Formula & Symmetry & Case & observed & Method & Remark & Result \\
\hline
ordered Ta0.5Nb0.5N & C2/m, monoclinic & - & - & PET-OMat-S (machine-learned potential) & - & volume 11.0 Å³/atom \\
dicalcium plumbide & Fm-3m, cubic & - & Ca2Pb (PbCl2 type, Pnma): band gap = 0.46 eV & DFT (PBE) & - & theoretical band gap 0.61 eV \\
MoSeTe & - & sheet & - & WC & doubtful & ionization potential 5.54 eV \\
GaAsSe2Te & - & sheet, on the lattice of ScAsSe2Te & - & hybrid DFT (HSE06) & - & theoretical band gap 0.76 eV \\
NbPt3Se8 & P2/m, monoclinic & - & - & PET-OMat-S (machine-learned potential) & doubtful: it includes the strain energy of another functional's geometry & formation energy -0.41 eV/atom \\
Fe4Ta2O9 & P-3c1, trigonal & -1.5% biaxial strain in the (0001) plane & - & MACE-MPA-0 (machine-learned potential) & - & energy relative to the unstrained cell 3.847 meV/atom; mean in-plane stress, positive in tension -3.477 GPa \\
MgLaScO4 & I4mm, tetragonal & - & - & SevenNet-0 (machine-learned potential) & - & lowest optical phonon at the zone centre (negative if imaginary) -223.0 cm⁻¹ \\
Mg2GeSnN4 & Pc & +1% biaxial strain in the (001) plane & - & PBE+D3(BJ) & - & volume 13.1 Å³/atom \\
TaWC & P3m1, trigonal & on the lattice of HfWC & - & DFT (PBEsol) & - & theoretical band gap 0.00 eV \\
Zn2SeTe & P-4m2 & +1% biaxial strain in the (100) plane & - & DFT (PBEsol) & - & energy relative to the unstrained cell 1.245 meV/atom; mean in-plane stress, positive in tension 1.068 GPa \\
Sr2ZrHfO6 & P4mm, tetragonal & - & - & MACE-MPA-0 (machine-learned potential) & without LO-TO splitting & highest zone-center phonon 779 cm-1 \\
LiSbS2 & Pmmm & - & - & DFT (PBEsol) & - & density of states within about 0.2 eV of the Fermi level 0.377 states/eV per atom; mean Fermi velocity 5.189 10⁵ m/s \\
In2SeS & P-6m2 & - & - & optB88-vdW & - & hole mass (harmonic mean over directions) 0.145 m_e \\
Co2FeAl & Cmcm, orthorhombic & - & CoFe0.5Al0.5 (Pm-3m): ordered moment = 2.68 μB (film, 10 nm, for Fe, 300 K, XMCD sum rules) & PBE+D2 & - & density of states within about 0.4 eV of the Fermi level 0.438 states/eV per atom; spin polarisation near the Fermi level 5.19 %; largest spin moment on one atom 2.771 μB \\
B-niobium pentoxide & - & -1% uniaxial strain along [100] & - & SevenNet-0 (machine-learned potential) & - & energy relative to the unstrained cell 0.713 meV/atom; uniaxial stress, positive in tension -1.785 GPa \\
rutile SnO2 & P42/mnm & started as Pnnm & band gap = 3.54 eV (rutile, 298 K, direct) & DFT (PBEsol) & - & theoretical band gap 0.59 eV \\
WMoSe4 & - & sheet, +1% biaxial strain in its plane & - & DFT (r2SCAN) & - & mean distance to the nearest neighbour 2.538 Å; height between the outermost atoms 3.297 Å; shortest distance from Se to its first shell of neighbours 2.535 Å; longest distance from Se to its first shell of neighbours 2.547 Å \\
Ba3ZrTi2O9 & Amm2, orthorhombic & +3% biaxial strain in the (100) plane & - & DFT (PBE) & - & theoretical smallest direct gap 3.410 eV \\
Sn2GeSi & C2/m & +3% biaxial strain in the (100) plane & - & DFT (PBE) & - & longest distance from Sn to its first shell of neighbours 2.921 Å; strain normal to the (100) plane -1.236 % \\
Sn2CdO3 & Cmm2 & - & - & optB86b-vdW & - & density of states within about 0.4 eV of the Fermi level 0.084 states/eV per atom \\
RbMnHfF7 & Cmcm, orthorhombic & - & - & PBE+U & - & magnetic moment 0.50 μB/atom \\
GeSi4C4Sn & Imm2, orthorhombic & +2% biaxial strain in the (001) plane, other dimensions held & - & GFN1-xTB (tight binding) & - & density of states within about 0.2 eV of the Fermi level 0.191 states/eV per atom; energy relative to the unstrained cell 11.81 meV/atom; mean in-plane stress, positive in tension 6.787 GPa \\
TiMo & Pm-3m, cubic & - & - & DFT (r2SCAN) & - & volume 15.7 Å³/atom \\
hexagonal-diamond germanium & P63/mmc, hexagonal & +1.5% biaxial strain in the (0001) plane & - & SevenNet-l3i5 (machine-learned potential) & - & lowest optical phonon at the zone centre (negative if imaginary) 66.62 cm⁻¹ \\
HfGeN2 & P4/nmm, tetragonal & - & - & MACE-MPA-0 (machine-learned potential) & - & formation energy -0.80 eV/atom \\
NaAgClI & P4/mmm, tetragonal & - & - & DFT (PBEsol) & - & volume 25.7 Å³/atom \\
Ni2InSb & Pmn21, orthorhombic & +1.5% uniaxial strain along [010], other dimensions held & - & DFT (PBE) & - & theoretical band gap 0.00 eV \\
ScGa4Al3N8 & Pm & -2% uniaxial strain along [100] & - & DFT (PBEsol) & - & hole mass (harmonic mean over directions) 0.705 m_e; energy relative to the unstrained cell 3.668 meV/atom; uniaxial stress, positive in tension -5.052 GPa \\
B6P5As & Cm, monoclinic & - & - & HSEsol & - & theoretical band gap 1.84 eV \\
In3O4Br & P4/mmm, tetragonal & at 4 GPa & - & DFT (PBEsol) & - & change in volume -5.438 % \\
GaAlNAs & P3m1, trigonal & - & - & DFT (PBEsol) & - & formation energy -0.38 eV/atom \\
Bi2RuFeO6 & R3, rhombohedral & - & - & DFT (PBEsol) & - & lattice constant a 5.618 Å; lattice constant c 13.29 Å; density 9.200 g/cm³; mean distance to the nearest neighbour 2.069 Å; shortest distance from Bi to its first shell of neighbours 2.342 Å; longest distance from Bi to its first shell of neighbours 2.421 Å \\